Calculated properties

Task: estimate the r2SCAN+rVV10 result for ordered K0.2Li0.8Br in P21.
Answer: calculated least direct gap 5.27 eV

Task: estimate the HSE06 result for Al9O3N7 in R3m.
Answer: calculated least direct gap 4.89 eV

Q: What does HSE06 give for Rb3AuGe4 in Pmmn?
A: The calculated least direct gap is 1.52 eV.

Q: What does HSEsol give for Rb2Li3AlSe4 in C222?
A: The calculated least direct gap is 3.89 eV, the density is 3.66 g/cm³ and the energy above competing phases is -42 meV/atom.

Task: estimate the HSE06 result for LiOH in Imm2.
Answer: calculated least direct gap 7.10 eV

Q: What does r2SCANh give for BeScAlS4 in Pnma?
A: The calculated least direct gap is 2.56 eV and the density is 2.55 g/cm³.

Q: What does HSE06 give for SrAu2F8 in I422?
A: The calculated least direct gap is 4.40 eV.

Q: What does HSE06 give for Ag2HgI4 in P-42m?
A: The calculated least direct gap is 2.03 eV.
Experimentally, Ag2HgI4 (I-4) has a band gap of 2.45 eV (nanostructure, diffuse reflectance).